{"formula": "trigonal SnSi5C6", "sg": "No. 156", "xc": "PBE", "atomic volume [A^3/atom]": 11.4}
{"formula": "trigonal In2GaSb3", "sg": "No. 156", "xc": "PBE", "atomic volume [A^3/atom]": 34.4}
{"formula": "monoclinic Ga2Al2GeO8", "sg": "No. 8", "case": "(001) biaxial strain, ε = +0.8%", "xc": "PBE", "atomic volume [A^3/atom]": 10.9}
{"formula": "hexagonal manganese telluride", "sg": "No. 194", "case": "[0001], [1-100] shear strain component = +2.25%", "xc": "PBEsol", "magnetization M [μB/atom]": 0.00}
{"formula": "trigonal Ge2SiC", "sg": "No. 156", "xc": "r²SCAN", "atomic volume [A^3/atom]": 17.8}
{"formula": "rhombohedral cesium hexafluorobromate", "sg": "No. 148", "case": "-2.25% axial strain in the [0001] direction", "experimental value": "unstrained CsBrF6 (R-3): volume = 17.48 Å³/atom (diffraction)", "xc": "PBEsol", "atomic volume [A^3/atom]": 18.0}
{"formula": "monoclinic ordered InP0.625As0.375", "sg": "No. 6", "case": "+2.4% axial strain in the [100] direction", "xc": "GFN1-xTB (tight binding)", "atomic volume [A^3/atom]": 27.4}
{"formula": "rhombohedral Li4Au2GaPb", "sg": "No. 160", "xc": "PBE", "atomic volume [A^3/atom]": 17.1}
{"formula": "rhombohedral Sr3Au2", "sg": "No. 148", "case": "[0001], [11-20] shear strain component = +1.12%", "xc": "PBEsol", "density of states N(E) averaged over approximately EF ± 0.4 eV [states/eV per atom]": 0.633, "total energy per atom referenced to zero strain [meV atom⁻¹]": 0.182, "τ [GPa]": 0.165}
{"formula": "trigonal Zn3S2Se", "sg": "No. 156", "case": "(11-20) biaxial strain, ε = -2.4%", "xc": "PBE", "atomic volume [A^3/atom]": 20.7}
{"formula": "Al3NPAs", "sg": "P3m1", "case": "-0.8% biaxial strain in the (0001) plane", "xc": "PBEsol", "strain component in the direction normal to (0001) [%]": 0.588}
{"formula": "orthorhombic HfZr2Nb2N5", "sg": "No. 71", "xc": "PET-OMat-S (machine-learned potential)", "lowest ω_opt(Γ) (< 0 if imaginary) [cm^-1]": -126.2}
{"formula": "cubic NiSc", "sg": "No. 221", "case": "(001) biaxial strain, ε = +1.5%", "xc": "LDA", "Fermi velocity averaged over the Fermi surface [10⁵ m/s]": 6.134, "total energy per atom referenced to zero strain [meV atom⁻¹]": 3.671, "mean in-plane stress σ∥ (positive = tensile) [GPa]": 2.748}
{"formula": "WMoN2", "sg": "P3m1", "case": "+0.5% biaxial strain in the (0001) plane", "xc": "LDA", "strain component in the direction normal to (0001) [%]": -0.282}
{"formula": "tetragonal Ti4Co5Ni", "sg": "No. 123", "xc": "PBEsol", "spin polarisation in the vicinity of the Fermi level [%]": -10.74}
{"formula": "Na5CoSO2", "sg": "P4/mmm", "case": "-0.5% biaxial strain in the (001) plane", "xc": "PBE", "maximum local spin moment [Bohr magnetons]": 1.758, "total energy per atom referenced to zero strain [meV atom⁻¹]": 0.259, "mean in-plane stress σ∥ (positive = tensile) [GPa]": -0.352}
{"formula": "O3-sodium cobalt oxide", "sg": "No. 166", "xc": "LDA", "average electron effective mass [m₀]": 1.05}
{"formula": "GaAl5P3As3", "sg": "Cm", "xc": "GFN1-xTB (tight binding)", "atomic volume [A^3/atom]": 21.7}
{"formula": "BaCaHfSnO6", "sg": "F-43m", "xc": "HSE06@PBE", "theoretical bandgap [eV]": 5.66}
{"formula": "triclinic In5GaAs2P4", "sg": "No. 1", "case": "-3% axial strain in the [010] direction", "xc": "PBEsol", "lattice parameter a [Å]": 6.831, "b-axis length [Å]": 6.959, "unit-cell parameter c [Å]": 7.188, "density [g cm⁻³]": 5.092, "mean nearest-neighbor separation [Å]": 2.467, "minimum distance from P to its nearest neighbors [Å]": 2.348}
{"formula": "niobium diselenide", "case": "two-dimensional structure, in-plane εxx = εyy = +1.5%", "xc": "PBE", "remark": "without LO-TO splitting", "highest phonon wavenumber at q = 0 (without LO–TO splitting) [cm^-1]": 275}
{"formula": "rhombohedral zinc silicon nitride", "sg": "No. 160", "case": "(0001) biaxial strain, ε = +1.6%", "xc": "PBE", "lattice parameter a [Å]": 3.138, "unit-cell parameter c [Å]": 15.55, "density [g cm⁻³]": 4.561, "mean nearest-neighbor separation [Å]": 1.805, "minimum distance from N to its nearest neighbors [Å]": 1.669, "longest center-to-vertex distance in the N coordination polyhedron [Å]": 2.131}
{"formula": "rhombohedral PdAu", "sg": "No. 166", "case": "(0001) biaxial strain, ε = +2.25%", "xc": "PBEsol", "strain component in the direction normal to (0001) [%]": -2.189}
{"formula": "CdPb3O4", "case": "two-dimensional structure", "xc": "rev-vdW-DF2", "VBM depth below vacuum [eV]": 4.21}
{"formula": "rhombohedral InWAs3", "sg": "No. 167", "xc": "PET-MAD-S 1.6 (machine-learned potential)", "lowest ω_opt(Γ) (< 0 if imaginary) [cm^-1]": -39.42}
{"formula": "EuGeN2", "sg": "P3m1", "xc": "r2SCAN+rVV10", "remark": "doubtful", "density of states N(E) averaged over approximately EF ± 0.2 eV [states/eV per atom]": 0.641, "spin polarisation in the vicinity of the Fermi level [%]": 85.26}
{"formula": "rhombohedral GeZnTe2", "sg": "No. 166", "xc": "SevenNet-0 (machine-learned potential)", "VRH shear modulus G [GPa]": 17.38, "Hill Young's modulus EH [GPa]": 46.48, "C11 [GPa]": 73.24, "C12 [GPa]": 41.70, "C13 [GPa]": 34.04, "C33 [GPa]": 64.56}
{"formula": "rhombohedral Li6MoO6", "sg": "No. 148", "xc": "PET-MAD-S 1.6 (machine-learned potential)", "remark": "without LO-TO splitting", "highest phonon wavenumber at q = 0 (without LO–TO splitting) [cm^-1]": 780}
{"formula": "hexagonal AgAl", "sg": "No. 187", "case": "(0001) biaxial strain, ε = +0.8%", "xc": "revPBE+D3(BJ)+SOC", "density of states N(E) averaged over approximately EF ± 0.2 eV [states/eV per atom]": 0.239, "Fermi velocity averaged over the Fermi surface [10⁵ m/s]": 9.686}
{"formula": "Bi2PCl2I", "case": "sheet", "xc": "PBEsol", "CBM depth below vacuum [eV]": 3.93}
{"formula": "tetragonal RuCoAl2", "sg": "No. 123", "xc": "PBE", "lattice parameter a [Å]": 2.940, "unit-cell parameter c [Å]": 5.853, "density [g cm⁻³]": 7.021, "mean nearest-neighbor separation [Å]": 2.530}
{"formula": "monoclinic TaVO5", "sg": "No. 10", "case": "under 5 GPa", "xc": "PBEsol", "lattice parameter a [Å]": 6.327, "b-axis length [Å]": 3.567, "unit-cell parameter c [Å]": 7.400, "density [g cm⁻³]": 6.272, "mean nearest-neighbor separation [Å]": 1.814, "minimum distance from O to its nearest neighbors [Å]": 1.665}